Formula & Symmetry & Case & expt. & Theory & Remark & Result \\
\hline
AlCa$_2$Ga$_3$Zn$_4$ & C222 & Ga-site In (5-fold site), 1 in 9 & - & HSE & - & electronic density of states near the Fermi level (within about 0.4 eV) 0.298 states/eV per atom \\
AgF$_2$Rb & R-3m & - & - & DFT-LDA & - & calculated maximum gap around the Fermi energy 2.560 eV; calculated E$_{LUMO}$ − E$_{HOMO}$ 2.560 eV \\
La2Pd3IrSn4 & C222 & Zn substituting for Pd (4-fold site), 1 in 9 & - & GAM & doubtful: it includes the strain energy of another functional's geometry & energy of substitution 1.0 eV \\
BaGeP$_2$ & I-42d & - & - & r²SCAN+SOC & - & calculated direct gap E$_g$,dir 1.111 eV \\
AlFe$_2$Zn & I-4m2 & - & - & GGA-PBEsol & - & lowest zone-centre optic mode frequency (negative when imaginary) 161.5 cm⁻¹ \\
LaCu2F6 & C2/m & (110) surface, 14.7 Å film & - & GGA-PBEsol & doubtful: this method may have relaxed the cell to another structure than the given one & ionization potential 5.3 eV \\
Al$_4$PtRh$_3$(110) surface & P4/mmm & 4.1 Å film & - & r²SCAN & - & work function Φ 4.8 eV \\
H$_2$S$_2$Sr & P-3m1 & neutral missing H atom, 45-atom cell & - & r²SCAN+D3(BJ) & - & total spin moment per cell 1 μ_B \\
CaMgS$_2$ & - & (001)-oriented slab, about 8 Å thick (on the ordered crystal's own axes), with Mn for the outermost Mg & - & HISS & - & magnetic moment 0.8 μ_B/atom \\
Cd2STe & I-42d & neutral Cd interstitial, 40-atom cell, from the pure elements & - & GGA-PBEsol & - & defect formation energy 2.0 eV \\
trilead tetraoxide (Pb$_3$O$_4$) & Pbam & - & Pb3O4 (red lead, P42/mbc): band gap = 2.14 eV & DFT-LDA & - & calculated maximum gap around the Fermi energy 0.938 eV; calculated E$_{LUMO}$ − E$_{HOMO}$ 0.938 eV \\
AuInTe$_2$ & Pbcn & neutral Li interstitial defect, 32-atom cell, from the pure elements & - & HSE06+D3(BJ) & doubtful: it includes the strain energy of another functional's geometry & defect formation energy -0.5 eV \\
N$_7$Nb$_4$Zr$_3$ & Cm & neutral missing Zr atom (site 2 of 3), 42-atom cell, from the pure elements & - & GGA-PBEsol & - & defect formation energy 2.9 eV \\
Zn2SnSe4 & I-4 & Pb substituting for Sn, 1 in 5 & - & GGA-PBEsol & - & energy of substitution 0.9 eV \\
GeS2 & Fdd2 & - & volume = 24.82 Å³/atom (diffraction) & HSE & doubtful: it relaxed to a cell whose proportions differ from the given one's by over 8% & volume per atom 29 Å³/atom \\
AuCsSe$_3$(110) surface & C2/c & 11.0 Å film & - & r²SCAN+rVV10 & - & surface energy γ 0.3 J m⁻² \\